C12N2F10 (C2/c): theory against experiment

Volume
- calculated, r2SCAN+rVV10: 11.07 Å³/atom
- measured: 12.19 Å³/atom (298 K, diffraction)